Computed values

DFT-LDA gives In₂GaAs₃ (P6₃mc, hexagonal) a theoretical E_g of 0.00 eV.

r2SCAN meta-GGA predicts that WRuIr₂O₈ (Cmmm, orthorhombic) (+0.5% biaxial strain in the (010) plane) has a theoretical E_g of 0.00 eV.

DFT (PBE) predicts that Ag₂HBr (P4/nmm, tetragonal) has a theoretical E_g of 1.20 eV.

GW (G0W0 from PBE) predicts that WZ AlAs has a theoretical E_g of 2.37 eV. When AlAs (F-43m) is measured, the band gap is 2.17 eV (298 K).

DFT (PBE) gives CdZn3Se3Te (Pmm2) (+5.4% shear strain between [010] and [100]) a theoretical E_g of 0.63 eV.

PBE0 gives NaI (Fm-3m) a theoretical E_g of 5.36 eV. Experiment gives it a band gap of 5.9 eV (rock salt, mostly low-temperature values).

DFT (PBEsol) gives ZrTiPd₂Si₄ (Pm, monoclinic) a theoretical E_g of 0.00 eV.

optB86b-vdW gives Al₄PAs₂Sb (Cm, monoclinic) a theoretical E_g of 0.96 eV.

DFT (PBE) gives Hf4CSb4 (I4/mmm) a theoretical E_g of 0.00 eV.

HSE06@PBE gives GeSi₅N₈ (Pm, monoclinic) (-2.4% biaxial strain in the (001) plane) a theoretical E_g of 5.60 eV.

PBEsol0 gives ScInGa₂O₆ (R3, rhombohedral) a theoretical E_g of 5.16 eV.

SCAN predicts that GaAl₃O₆ (R3̄, rhombohedral) has a theoretical E_g of 5.33 eV. Measurements on GaAl3O6 (alloy, R-3c) find a band gap of 7.88 eV (film, XPS energy-loss onset).